Calculated properties

Task: estimate the hybrid DFT (HSE06) result for Br substituting for Se in SrLaAsSe (space group R3m) (1 in 7) (remark: doubtful: it includes the strain energy of another functional's geometry).
Answer: energy of substitution 0.74 eV

Task: estimate the PET-OMAD-S (machine-learned potential) result for tetragonal TaSi₂C₃ (space group I-4m2).
Answer: formation energy from the elements 0.02 eV atom⁻¹

Q: What does r²SCAN+rVV10 give for Sr incorporated on the Y sublattice in tetragonal YFeC (space group P4₂/mmc) (1 out of 8)?
A: The DOS within ~0.4 eV of E_F is 0.631 states/eV per atom, the spin polarization near E_F is -43.98 % and the largest on-site spin moment is 2.025 μB.

Q: What does DFT (r2SCAN) give for a 2D sheet of ReSeTe?
A: The calculated largest eigenvalue gap in the neighborhood of the Fermi level is 1.223 eV and the calculated E_gap (HOMO-LUMO) is 1.223 eV.

Q: What does DFT (PBEsol) give for Ti4Ir3 (space group P63/m)?
A: The lowest optical-branch frequency at the BZ center (negative for an imaginary mode) is 100.5 cm^-1.

Q: What does DFT (PBEsol) give for a neutral Ta-on-Mo antisite (next to 3 C and 3 N) in Ta2Mo2CN3 (space group P3m1) (32-atom cell)?
A: The DOS within ~0.4 eV of E_F is 0.314 states/eV per atom.

Q: What does r²SCAN+rVV10 give for rhombohedral CrCl₃?
A: The net magnetization is 0.75 Bohr magnetons per atom.
Experiment gives it a saturation moment per atom of 0.75 μB (rhombohedral low-temperature phase, in a saturating field, 2 K, magnetization).

Task: estimate the DFT (r2SCAN) result for a film with its surfaces parallel to the (100) planes of Mn₂Hg₅ (approximately 10 Å thick, with Cd on the outermost Hg sites).
Answer: net magnetization 1.20 Bohr magnetons per atom

Q: What does HSEsol give for the (001) surface of V2MoO6 (space group P42/mnm) (16.5 Å film)?
A: The largest on-site spin moment is 1.480 μB.

Q: What does DFT (r2SCAN) give for tetragonal HfCuGeSi (space group P4/nmm)?
A: The cell parameter a is 3.725 Å and the lattice constant c is 8.980 Å.

Q: What does hybrid DFT (HSE06) give for a neutral Sn monovacancy (site 3 of 3) in monoclinic Sn₅HgSe₆ (space group C2/m) (36-site supercell, all Δμ = 0 relative to the elemental phases) (remark: doubtful: it includes the strain energy of another functional's geometry)?
A: The E_form is 0.35 eV.

Task: estimate the r²SCAN+SOC result for the (001) orthorhombic TaCuGe surface (space group Pnma) (film thickness 14.7 Å).
Answer: work function Φ 4.28 eV